DFT results

MACE-MPA-0 (machine-learned potential) gives V2Co3Ni (C2, No. 5) an aggregate shear-wave velocity VS of 3.047 km/s and a ΘD (elastic) of 453.3 K.
DFT-HSE06 gives the Zn_Fe defect in SrAcFeO4 (I4mm, No. 107) (sublattice concentration 1/5) a cell spin magnetic moment of 19 μB and a maximum local spin moment of 3.928 μB.
HSE12s predicts that TiRh5Ga4(110) surface (P4/mmm, No. 123) (slab thickness = 4.2 Å) has a near-Fermi-level density of states (DOS, window half-width ≈ 0.2 eV) of 0.493 states/eV per atom.
TPSSh predicts that Nb substituting for Ag in Ag2CdSiS4 (Pmn21) (1 in 8) (remark: doubtful: the moment doesn't fit the electron count, so bands are partly filled on this k-mesh) has a calculated widest DOS gap near the Fermi level EF of 0.702 eV, a calculated energy separation between the highest filled and lowest empty states of 0.000 eV, a cell spin magnetic moment of 3.75 μB and a maximum local spin moment of 2.069 μB. Measurements on undoped Ag2CdSiS4 (Pmn21) find a band gap of 2.56 eV (powder, diffuse reflectance).
DFT-HSE06 gives the (010) surface of Pb2SeTe (C2/m) (17.8 Å film) an ionization potential of 5.00 eV.
r2SCAN+D4 gives Al2Cu(010) surface (P21/m, No. 11) (slab thickness = 5.6 Å) a work function Φ of 4.32 eV.
DFT-r2SCAN gives the In_Al defect in Nb4AlC2 (Cmcm, No. 63) (sublattice concentration 1/4) a near-Fermi-level density of states (DOS, window half-width ≈ 0.4 eV) of 0.418 states/eV per atom.
DFT-r2SCAN predicts that scheelite-type calcium molybdate (I41/a, No. 88) has an atomic volume of 13.0 Å3/atom. Measurements on CaMoO4 (I41/a) find a volume of 12.98 Å³/atom (diffraction).